compound; space group; method; computed VBM–CBM gap [eV]; measured
MgRb₂Cl₄; I4/mmm, No. 139; r²SCAN+rVV10; 5.66; -
Ti₂GeO₆; Cc, No. 9; r2SCAN; 3.75; -
Zn₁₆Ge₁₅Sb₃₂Te; P4̄, No. 81; HSEsol; 0.00; -
ZnMgBaSe₃; Cmcm, No. 63; r²SCAN+rVV10; 2.26; -
AlMg₁₅Si₁₅BAs₂₄P₈; P1, No. 1; r²SCANh; 1.93; -
SrLu2Se4; Pnma; HSE06; 2.17; -
BaZrB₂O₆; R3̄, No. 148; HSE06; 6.16; -
TeO3; P21/m; HSE06; 2.86; TeO3 (R-3c): optical gap 3.1 eV (at an unstated temperature, by diffuse reflectance)